{"formula": "monoclinic FeIr3Pd3", "sg": "Cm", "xc": "DFT (PBEsol)", "remark": "not the ground state", "density of states within about 0.2 eV of the Fermi energy [states/eV per atom]": 1.196, "near-EF spin polarization [%]": -0.20, "highest spin moment of any atom [μ_B]": 2.844}
{"formula": "trigonal Pt3S5Se5Sn2", "sg": "P3m1", "case": "at 8 GPa", "xc": "TPSS", "density of states within about 0.4 eV of the Fermi energy [states/eV per atom]": 0.169}
{"formula": "CoNiCu", "sg": "P3m1", "case": "at 8 GPa", "xc": "optB88-vdW", "magnetic moment per atom [μ_B/atom]": 0.67}
{"formula": "orthorhombic AlGaP2", "sg": "Pmm2", "xc": "DFT (PBEsol)", "mean atomic volume [Å³ per atom]": 20.3}
{"formula": "tetragonal S", "sg": "P42/mnm", "case": "at 4 GPa", "xc": "vdW-DF-C09", "mean atomic volume [Å³ per atom]": 19.2, "lab value": "S (Fddd) at ambient pressure: volume 25.76 Å³/atom (298 K, diffraction)"}
{"formula": "trigonal CEu2N2O2", "sg": "P-3m1", "xc": "DFT (PBEsol)", "density of states within about 0.2 eV of the Fermi energy [states/eV per atom]": 1.534, "near-EF spin polarization [%]": 100, "highest spin moment of any atom [μ_B]": 6.049}
{"formula": "trigonal BrO6SrTl", "sg": "P312", "case": "on the lattice of SrTlO6I", "xc": "MACE-MPA-0 (machine-learned potential)", "bulk modulus K [GPa]": 61}
{"formula": "trigonal C2Pb2TiZr3", "sg": "P3m1", "xc": "SOGGA11", "mean atomic volume [Å³ per atom]": 18.2}
{"formula": "CaCuAuSn2", "sg": "Cm", "xc": "DFT (PBEsol)", "calculated E_gap [eV]": 0.00}
{"formula": "tetragonal AgAlSiTe4", "sg": "I-4", "case": "+2.4% uniaxial strain along [001]", "xc": "SCAN+rVV10", "mh* (harmonic average over directions) [mₑ]": 0.290, "strain energy per atom [meV/atom]": 1.741, "axial stress under uniaxial loading (tensile positive) [GPa]": 0.812}
{"formula": "Rh2Pd3", "sg": "R-3m", "case": "+1.6% uniaxial strain along [1-100]", "xc": "DFT (PBEsol)", "mean atomic volume [Å³ per atom]": 14.2}
{"formula": "tetragonal GaIn2P3", "sg": "P-4m2", "xc": "DFT (PBEsol)", "electron band mass [mₑ]": 0.07}